At the GGA-PBE level, orthorhombic C2 Ge1 Pb3 (C2221) shows a density of states within about 0.4 eV of the Fermi level of 0.174 states/eV per atom. At the GGA-PBEsol level, HfNbV2O8 (C2/m) (spins ferromagnetic) (remark: doubtful) shows a density of states within about 0.4 eV of the Fermi level of 0.503 states/eV per atom and a spin polarisation near the Fermi level of 97.54 %. At the GGA-PBE level, orthorhombic titanium niobium vanadium silicide (Ti2NbVSi8) (C222) (+2.25% shear strain between [010] and [100]) shows a density of states within about 0.4 eV of the Fermi level of 0.315 states/eV per atom. At the r²SCAN level, CoNi4Si10 (R-3m) (-2.25% uniaxial strain along [0001]) shows a density of states within about 0.4 eV of the Fermi level of 0.195 states/eV per atom, an energy relative to the unstrained cell of 6.308 meV/atom and a uniaxial stress, positive in tension of -7.069 GPa. At the GGA-PBEsol level, monoclinic tantalum manganese cobalt carbide (Ta6MnCoC8) (C2/m) (-1% biaxial strain in the (100) plane) shows a density of states within about 0.4 eV of the Fermi level of 0.480 states/eV per atom, an energy relative to the unstrained cell of 3.630 meV/atom and a mean in-plane stress, positive in tension of -5.714 GPa. At the SCAN level, MoNbAl4 (P2) shows a density of states within about 0.4 eV of the Fermi level of 0.724 states/eV per atom. At the GFN1-xTB (tight binding) level, trigonal S4 Se4 Ta1 W3 (P3m1) (-0.8% biaxial strain in the (0001) plane) shows a density of states within about 0.4 eV of the Fermi level of 0.292 states/eV per atom, an energy relative to the unstrained cell of 1.511 meV/atom and a mean in-plane stress, positive in tension of -1.682 GPa. According to GGA-PBEsol, trigonal F1 Na2 P1 (P3) (-1.5% uniaxial strain along [0001]) has a density of states within about 0.4 eV of the Fermi level of 0.394 states/eV per atom, an energy relative to the unstrained cell of 0.560 meV/atom and a uniaxial stress, positive in tension of -0.573 GPa. At the GGA-PBEsol level, monoclinic Sc-Ir-Co compound Sc4Ir7Co (C2/m) shows a density of states within about 0.4 eV of the Fermi level of 0.837 states/eV per atom. According to GGA-PBEsol, hexagonal molybdenum nickel phosphide (Mo2Ni3P) (P63/mmc) (-1.5% biaxial strain in the (10-10) plane) has a density of states within about 0.4 eV of the Fermi level of 0.823 states/eV per atom, an energy relative to the unstrained cell of 9.356 meV/atom and a mean in-plane stress, positive in tension of -8.229 GPa. According to LDA (VWN), HfV2TaN4 (P3m1) (on the lattice of HfTi2TaN4) has a density of states within about 0.4 eV of the Fermi level of 0.495 states/eV per atom. According to GGA-PBE, Zr3TiO6Te2 (Pm) (+0.8% biaxial strain in the (010) plane) has a density of states within about 0.4 eV of the Fermi level of 0.144 states/eV per atom, an energy relative to the unstrained cell of 0.577 meV/atom and a mean in-plane stress, positive in tension of 0.870 GPa. According to PW91, monoclinic gallium vanadium telluride (GaVTe4) (P2/m) (-1.5% uniaxial strain along [001], other dimensions held) has a density of states within about 0.4 eV of the Fermi level of 0.561 states/eV per atom and a largest spin moment on one atom of 1.579 μB. At the GGA-PBEsol level, Nb3ZrO8 (Cmmm) (remark: doubtful) shows a density of states within about 0.4 eV of the Fermi level of 0.819 states/eV per atom. According to DFT-LDA, tetragonal palladium indium selenide (Pd8In2Se) (P4/mmm) has a density of states within about 0.4 eV of the Fermi level of 0.357 states/eV per atom. At the GGA-PBEsol level, shandite Co3Sn2S2 (no spin) shows a density of states within about 0.4 eV of the Fermi level of 0.581 states/eV per atom and an energy relative to the ferromagnetic start of 8.51 meV per Co atom. According to GGA-PBEsol, monoclinic titanium tungsten tantalum carbide (TiWTaC3) (C2/m) has a density of states within about 0.4 eV of the Fermi level of 0.354 states/eV per atom and an energy relative to the Imm2 order of 2.968 meV/atom. At the r²SCAN level, tetragonal indium copper oxide (InCuO) (P-42m) shows a density of states within about 0.4 eV of the Fermi level of 0.392 states/eV per atom. At the WC level, trigonal tantalum tungsten molybdenum nitride (TaW3Mo2N6) (P3m1) (+1.6% biaxial strain in the (0001) plane) shows a density of states within about 0.4 eV of the Fermi level of 0.519 states/eV per atom. According to GGA-PBE, tetragonal Ru-Co-Cu-Al compound Ru2Co2Cu3Al7 (P4mm) (+2.4% biaxial strain in the (001) plane, other dimensions held) has a density of states within about 0.4 eV of the Fermi level of 0.429 states/eV per atom, a spin polarisation near the Fermi level of -0.46 %, a largest spin moment on one atom of 0.412 μB and a mean in-plane stress, positive in tension of 7.071 GPa. According to GGA-PBEsol, hexagonal sodium lithium selenide (Na5LiSe6) (P-62m) (+1.6% uniaxial strain along [001], other dimensions held) has a density of states within about 0.4 eV of the Fermi level of 0.280 states/eV per atom, an energy relative to the unstrained cell of 0.801 meV/atom and a uniaxial stress, positive in tension of 0.710 GPa. At the DFT-LDA level, tetragonal Br2 Fe2 O5 Sr3 (I4/mmm) shows a density of states within about 0.4 eV of the Fermi level of 0.357 states/eV per atom, a spin polarisation near the Fermi level of -25.49 % and a largest spin moment on one atom of 3.185 μB. Experimentally, it has an ordered moment of 4.07 μB (for Fe, at 2 K, by neutron diffraction, on a powder). According to rev-vdW-DF2, monoclinic Mo1 Se3 Te1 Ti1 (P21/m) (+1% uniaxial strain along [100], other dimensions held) has a density of states within about 0.4 eV of the Fermi level of 0.356 states/eV per atom, an energy relative to the unstrained cell of 0.900 meV/atom and a uniaxial stress, positive in tension of 1.340 GPa. At the GGA-PBEsol level, monoclinic tantalum vanadium silicide (TaVSi4) (P2) (+2% biaxial strain in the (100) plane) shows a density of states within about 0.4 eV of the Fermi level of 0.401 states/eV per atom.